When KSbSe2 (space group P2/c) (+3% uniaxial strain along [001]) is calculated with DFT-PBE, the hole mass (harmonic mean over directions) is 1.476 m_e, the energy relative to the unstrained cell is 2.705 meV/atom and the uniaxial stress, positive in tension is 0.868 GPa.
When zinc-blende cadmium telluride is calculated with DFT-PBE, the hole mass (harmonic mean over directions) is 0.137 m_e. In the lab, it shows a hole mass of 0.72 mₑ (of the heavy hole).
When LiTaF3 (space group R-3) is calculated with LDA+U (remark: doubtful), the hole mass (harmonic mean over directions) is 0.229 m_e.
We ran DFT-r2SCAN on Sc3In2N5 (space group I4/mmm, #139) and found that its hole mass (harmonic mean over directions) is 0.543 m_e, its shear modulus (Hill average) is 132.7 GPa, its Young's modulus (Hill average) is 326.3 GPa, its elastic constant C11 is 404.1 GPa and its elastic constant C12 is 76.68 GPa.
We ran DFT-PBEsol on NaAgTaNbO6 (space group R3, #146) (remark: doubtful) and found that its hole mass (harmonic mean over directions) is 2.242 m_e.
When La2RuTiO6 (space group R-3) is calculated with DFT-PBE (remark: doubtful), the hole mass (harmonic mean over directions) is 4.492 m_e.
We ran WC on BaLi2Se2 (space group I4/mmm, #139) and found that its hole mass (harmonic mean over directions) is 0.532 m_e, its shear modulus (Hill average) is 25.58 GPa, its Young's modulus (Hill average) is 63.82 GPa, its elastic constant C11 is 91.56 GPa and its elastic constant C12 is 11.71 GPa.
We ran DFT-r2SCAN on α-quartz silicon dioxide (under biaxial strain of -1.2% in the (0001) plane) (remark: doubtful) and found that its hole mass (harmonic mean over directions) is 3.282 m_e.
We ran DFT-r2SCAN on SiGe5N8 (space group Pm, #6) (under biaxial strain of -0.75% in the (010) plane) (remark: doubtful) and found that its hole mass (harmonic mean over directions) is 1.669 m_e.
When SrMgGe (space group F-43m) (on the lattice of CaMgGe) is calculated with DFT-PBE, the hole mass (harmonic mean over directions) is 0.499 m_e.
We ran DFT-PBEsol on Ca2PbMnO6 (space group I4/m, #87) (remark: doubtful) and found that its hole mass (harmonic mean over directions) is 2.509 m_e.
When cubic perovskite YAlO3 (space group Pm-3m) is calculated with rSCAN, the hole mass (harmonic mean over directions) is 0.761 m_e.
When WSnO4 (space group Pnna) (-2.4% biaxial strain in the (010) plane) is calculated with DFT-r2SCAN, the hole mass (harmonic mean over directions) is 1.010 m_e, the energy relative to the unstrained cell is 10.14 meV/atom and the mean in-plane stress, positive in tension is -4.859 GPa.
When MgLa2TiO6 (space group P4/mmm, #123) is calculated with DFT-r2SCAN, the hole mass (harmonic mean over directions) is 1.004 m_e.
We ran WC on Cd4SeTe3 (space group Pmm2, #25) (under biaxial strain of -3% in the (100) plane) and found that its hole mass (harmonic mean over directions) is 0.141 m_e.
When Mg6CdZnO8 (space group P4/mmm, #123) (+2% uniaxial strain parallel to [001]) is calculated with DFT-PBE, the hole mass (harmonic mean over directions) is 0.631 m_e.
When PbZrO2Se (space group P4mm, #99) (under biaxial strain of +2% in the (100) plane) is calculated with AM05, the hole mass (harmonic mean over directions) is 0.624 m_e.
We ran DFT-PBE on CdZn3S2Te2 (space group Cmm2, #35) (+1% uniaxial strain parallel to [001]) and found that its hole mass (harmonic mean over directions) is 0.204 m_e, its energy relative to the unstrained cell is 0.297 meV/atom and its uniaxial stress, positive in tension is 0.387 GPa.
When Ge3Si2 (space group R3m, #160) is calculated with GFN1-xTB (tight binding) (remark: doubtful: the gap is so narrow that the bands may be inverted), the hole mass (harmonic mean over directions) is 0.131 m_e.
When Cd6ZnS7 (space group Cm, #8) is calculated with GLLB-SC, the hole mass (harmonic mean over directions) is 0.394 m_e.
We ran DFT-PBE on InCu7O4 (space group R-3m) (remark: doubtful: the gap is so narrow that the bands may be inverted) and found that its hole mass (harmonic mean over directions) is 4.195 m_e.
When Zn2In2O5 (space group P63/mmc, #194) is calculated with PBEsol+D3 (remark: doubtful), the hole mass (harmonic mean over directions) is 3.810 m_e.
We ran GLLB-SC on cinnabar (HgS) (space group P3221) and found that its hole mass (harmonic mean over directions) is 1.330 m_e.
When Sn2ZrTiO6 (space group Pmm2, #25) (-3% uniaxial strain parallel to [010]) is calculated with DFT-r2SCAN (remark: doubtful), the hole mass (harmonic mean over directions) is 0.487 m_e.
We ran LAK on TlAg3Se2 (space group C2/m, #12) (under biaxial strain of -2.4% in the (001) plane) (remark: doubtful) and found that its hole mass (harmonic mean over directions) is 0.429 m_e.
When ZrWO5 (space group I4mm, #107) is calculated with DFT-r2SCAN (remark: doubtful), the hole mass (harmonic mean over directions) is 1.580 m_e.
We ran DFT-PBE on WMoS2Se2 (space group Cm, #8) and found that its hole mass (harmonic mean over directions) is 0.747 m_e.
When LaAlPAs (space group Pmm2) is calculated with DFT-PBEsol (remark: doubtful: the gap is so narrow that the bands may be inverted), the hole mass (harmonic mean over directions) is 0.844 m_e.
We ran DFT-PBEsol on GeSi3O8 (space group C2) and found that its hole mass (harmonic mean over directions) is 2.383 m_e.
We ran DFT-r2SCAN on ScAl3O6 (space group Cm, #8) (under biaxial strain of +3.6% in the (100) plane) (remark: doubtful) and found that its hole mass (harmonic mean over directions) is 3.877 m_e and its energy relative to the unstrained cell is 25.10 meV/atom.
We ran TPSS on hexagonal La2O3 (space group P-3m1) (+1.6% biaxial strain in the (0001) plane) and found that its hole mass (harmonic mean over directions) is 1.808 m_e.
We ran DFT-PBEsol on GeSi9 (space group Imm2, #44) and found that its hole mass (harmonic mean over directions) is 0.208 m_e.